Relaxed structures from a DFT study of InAs (F-43m) with Hf on 3.12% of the In sites (5.6×10²⁰ cm⁻³); periodic array of neutral dopants, at the undoped r2SCAN+rVV10 lattice

They can include metastable forms, forms that only their symmetry keeps from distorting, and reference structures, such as a clean host or a free molecule. Many lattices were held, and may come from another functional.

A doped cell (32 As, 1 Hf and 31 In atoms, net moment 0.3 μB), relaxed in r2SCAN on the undoped crystal's lattice:
64
Lattice="12.1647 0 0 0 12.1647 0 0 0 12.1647" pbc="T T T"
In 6.084 -0.001 0.005
In 9.118 3.046 0.017
In -0.001 6.082 0.003
In 6.081 6.078 0.003
In 3.05 9.111 0.014
Hf 12.162 12.163 0.003
As 1.491 1.491 1.49
As 7.602 1.514 1.526
As 4.557 4.557 1.525
As 10.648 4.564 1.524
As 1.519 7.597 1.523
As 7.603 7.603 1.523
As 4.565 10.644 1.521
As 10.67 10.67 1.493
In 6.081 3.039 3.044
In 3.041 6.08 3.047
In 9.121 6.08 3.044
In 6.081 9.121 3.044
In 3.046 12.153 3.049
In 9.116 0.003 3.058
In 12.158 3.046 3.052
In 0.007 9.114 3.051
As 4.557 1.521 4.562
As 10.645 1.519 4.569
As 1.522 4.559 4.567
As 7.598 4.563 4.562
As 4.562 7.6 4.563
As 10.64 7.602 4.564
As 1.517 10.644 4.566
As 7.6 10.639 4.568
In -0.001 -0.001 6.084
In 6.076 -0.001 6.087
In 3.043 3.041 6.09
In 9.118 3.044 6.081
In 6.08 6.081 6.085
In 12.162 6.081 6.086
In 3.04 9.119 6.08
In 9.119 9.118 6.088
As 1.52 1.515 7.604
As 7.6 1.524 7.604
As 4.561 4.562 7.606
As 10.639 4.558 7.606
As 1.52 7.605 7.606
As 7.601 7.597 7.607
As 4.557 10.638 7.607
As 10.642 10.646 7.601
In 3.046 0.005 9.122
In 0.009 3.046 9.116
In 6.079 3.042 9.126
In 3.039 6.082 9.124
In 9.12 6.079 9.128
In 6.083 9.121 9.124
In 12.152 9.117 9.117
In 9.113 12.158 9.116
As 4.566 1.515 10.648
As 1.516 4.565 10.646
As 7.604 4.555 10.648
As 4.56 7.601 10.644
As 10.645 7.598 10.646
As 7.598 10.647 10.645
As 10.673 1.49 10.675
As 1.489 10.67 10.679
In 3.048 3.047 12.151
In 9.112 9.113 12.152
